First-principles data

Ag4HgGe2Te7 (Cc, No. 9) was studied in B1WC, where its calculated electronic band gap equals 0.63 eV.

Within r²SCAN+D3(BJ), SnAu2Br8 (P-1) (remark: doubtful: the gap is so narrow that the bands may be crossed or inverted) is found to have a calculated minimum direct energy gap of 0.391 eV.

palladium monotelluride (PdTe) (Fm-3m, No. 225) ((001) plane strained biaxially by +0.5%) was studied in optB88-vdW (remark: without LO-TO splitting), where its ω_max(Γ) equals 136 1/cm.

EuAuTeF (P4/nmm, No. 129) was studied in SevenNet-l3i5 (machine-learned potential), where its wavenumber of the lowest-lying optical phonon at the Brillouin zone centre (negative if imaginary) equals -36.77 1/cm.

Within mTASK, Mg2Ge3 (C2/m) (remark: doubtful) is found to have an electronic DOS in a window of about ±0.2 eV centered on the Fermi energy of 0.279 states/eV per atom.

MoFeIr2 (P4/mmm, No. 123) was studied in HSE06, where its electronic DOS in a window of about ±0.2 eV centered on the Fermi energy equals 0.403 states/eV per atom, its avg. Fermi velocity v_F equals 5.242 10⁵ m/s, its G_H equals 229.4 GPa, its modulus of elasticity (Hill average) equals 564.5 GPa, its C11 equals 574.5 GPa and its C12 equals 230.5 GPa.

Cs2Na2NiPdSe4 (Pmm2, No. 25) was studied in r2SCAN (remark: doubtful), where its harmonic mean of the directional hole effective masses equals 2.051 m_0.

Within r²SCAN+rVV10, HfPtS2Se2 (Cm, No. 8) (at the lattice parameters of HfSnS2Se2) is found to have a G_H of 15.58 GPa, a modulus of elasticity (Hill average) of 35.64 GPa and a polycrystalline Poisson's ratio ν (Hill average) of 0.144.

Ti2MnPt2CuIn2 (P-4m2, No. 115) was studied in HSE06 (remark: doubtful), where its formation energy per atom equals -0.55 eV/atom.

double perovskite La2FeCoO6 (R-3, No. 148) (-1.5% [0001] uniaxial strain) was studied in BLYP, where its net magnetic moment μ equals 0.50 μB/atom.

ordered TiTa0.5Nb2.5 (P42/mmc, No. 131) (at the lattice parameters of Ti2TaMo5) was studied in N12, where its electronic DOS in a window of about ±0.4 eV centered on the Fermi energy equals 1.424 states/eV per atom.

NbRu3 (P63/mmc) was studied in PET-OMAD-S (machine-learned potential), where its cell volume per atom equals 14.3 Å³/atom.

YGa3 (Pm-3m, No. 221) ((001) in-plane biaxial strain of -3%, no out-of-plane cell relaxation) was studied in PET-MAD-S 1.6 (machine-learned potential), where its E(ε) − E(0) equals 17.58 meV atom⁻¹ and its average in-plane normal stress (+ tensile, − compressive) equals -5.221 GPa.

Within PBEsol, zirconium silicon sulfide (ZrSiS) (P4/nmm, No. 129) ((110) plane strained biaxially by -2%) is found to have a cell volume per atom of 16.1 Å³/atom. As measured, unstrained ZrSiS (P4/nmm) has a volume of 16.95 Å³/atom (diffraction).

Within HSE06, SrAuO2 (C2/m, No. 12) (-1% [010] uniaxial strain) is found to have a calculated minimum direct energy gap of 3.043 eV, an E(ε) − E(0) of 0.838 meV atom⁻¹ and a σ (uniaxial, tension positive) of -1.535 GPa.

Within PBEsol+DMFT, RhSeSO8 (Cm, No. 8) (at 2 GPa) is found to have a calculated electronic band gap of 0.54 eV.

Within PET-OMat-S (machine-learned potential), Mg2ZrCu (I4/mmm) is found to have a C44 of 47.48 GPa, a polycrystalline Poisson's ratio ν (Hill average) of 0.273, a longitudinal wave speed c_L in a polycrystal of 5.096 km s⁻¹, an aggregate shear-wave velocity V_S of 2.846 km s⁻¹ and a Debye temperature (elastic) of 352.0 K.

Within PBEsol, SnSc2Se2Te2 (Imm2, No. 44) is found to have a formation energy per atom of -1.01 eV/atom.

Within r2SCAN, NaLaTi2O6 (R3) is found to have a cell volume per atom of 11.6 Å³/atom.

ScTa5 (Cm, No. 8) (at 1 GPa) was studied in HSE06, where its electronic DOS in a window of about ±0.2 eV centered on the Fermi energy equals 0.689 states/eV per atom.

HfFe4Zr (F-43m) (-2% uniaxial strain along [001]) was studied in HSE06, where its net magnetic moment μ equals 1.30 μB/atom.

Within SevenNet-0+D3(BJ) (machine-learned potential), C15H15N3O2 (P-1, No. 2) (at 1 GPa) is found to have a cell volume per atom of 8.4 Å³/atom. When C15H15N3O2 (P-1) at ambient pressure is measured, the volume is 9.46 Å³/atom (120 K, diffraction).

MnRhNiAl (Pmmm, No. 47) was studied in PBEsol+SOC, where its electronic DOS in a window of about ±0.2 eV centered on the Fermi energy equals 0.394 states/eV per atom, its maximum local spin moment equals 3.474 Bohr magnetons and its maximum magnitude of the site-projected orbital moment equals 0.022 Bohr magnetons.

Within MACE-MPA-0 (machine-learned potential), La3Cd4 (Immm, No. 71) is found to have a G_H of 10.88 GPa, a modulus of elasticity (Hill average) of 29.59 GPa, a polycrystalline Poisson's ratio ν (Hill average) of 0.360, a longitudinal wave speed c_L in a polycrystal of 2.656 km s⁻¹, an aggregate shear-wave velocity V_S of 1.244 km s⁻¹ and a Debye temperature (elastic) of 135.3 K.

Within PBEsol, Ba7Ga3O2 (Cmmm) is found to have an electronic DOS in a window of about ±0.4 eV centered on the Fermi energy of 0.620 states/eV per atom.

Fe4CoSi2 (R-3m) was studied in MACE-MPA-0 (machine-learned potential), where its bulk modulus B_0 equals 166 GPa.

tetragonal BFO was studied in PBEsol+SOC, where its net magnetic moment μ equals 0.00 μB/atom. In the lab, BiFeO3 (perovskite) shows a saturation moment per atom of 0.01 μB (in a saturating field, 5 K, weak ferromagnetism of canted antiferromagnet, epitaxial film, SQUID magnetometry).

Within r²SCAN+SOC, Ag2AuSb4 (C2/m, No. 12) ((001) in-plane biaxial strain of +1%, no out-of-plane cell relaxation) (remark: doubtful: a control may not isolate what it is meant to, or may not be quite as described) is found to have an electronic DOS in a window of about ±0.2 eV centered on the Fermi energy of 0.485 states/eV per atom.

Mn2Mo3Pt2Ni3 (P4/mmm, No. 123) ((110) plane strained biaxially by -2%) was studied in BEEF-vdW, where its calculated electronic band gap equals 0.00 eV.

C4MnNS5 (C2/c, No. 15) (at 4 GPa) was studied in HSE06, where its calculated minimum direct energy gap equals 1.631 eV and its harmonic mean of the directional hole effective masses equals 0.956 m_0.

Within LDA, CrMn2Co (Fm-3m, No. 225) ((110) plane strained biaxially by +1.6%) (remark: doubtful) is found to have a net magnetic moment μ of 1.17 μB/atom.

Within rev-vdW-DF2, Al2PN (Amm2, No. 38) is found to have a wavenumber of the lowest-lying optical phonon at the Brillouin zone centre (negative if imaginary) of -227.0 1/cm, a photon energy at which the absorption coefficient reaches 10 μm⁻¹ of 2.286 eV, a reflectivity R(λ = 589 nm) of 29.06 %, an index of refraction at 589 nm of 3.287, an Im(ñ) at 589 nm of 0.395 and an index of refraction at 193 nm of 1.775.